Calculations on AuBe in Pm-3m with DFT (PBE) yield a mean atomic volume of 13 Å3/atom. In the lab, AuBe (P213) shows a volume of 12.71 Å³/atom (diffraction).

Calculations on AgBiSe2 in P3m1 with r2SCAN+rVV10 yield a crystallographic density Dx of 7.24 g/cm^3 and an E_coh of 3.08 eV per atom. Experimentally, AgBiSe2 (P-3m1) has a density of 7.95 g/cm³ (300 K, X-ray density).

With HSE06 hybrid DFT, we obtain for AgP2ScSe6 in P-31c, trigonal a calculated band-gap energy of 2.5 eV.

With AFQMC on cohesion (with the RPA's size correction), we obtain for BBeLiO3 in P-1, triclinic an AFQMC cohesive energy of 5.99 eV per atom and a ratio of the correlation contribution to the total cohesive energy of 26 %.

With DFT (PBE), we obtain for BaCO3 in P213, cubic a formation energy per atom of -2.2 eV per atom. In the lab, BaCO3 (Pnma) shows a formation enthalpy of -1218.8 kJ/mol (298 K).

With r2SCAN+rVV10, we obtain for Rb2BaSnTe4 in I-42m a mean atomic volume of 39 Å3/atom.

Calculations on HO2Rh in Cmc21, orthorhombic (non-spin-polarized) with r2SCAN+U+rVV10 yield a formation energy per atom of -1.0 eV per atom.

With HSE06 hybrid DFT, we obtain for CoI6Rh in R3, rhombohedral a calculated direct gap Eg^dir of 1.96 eV.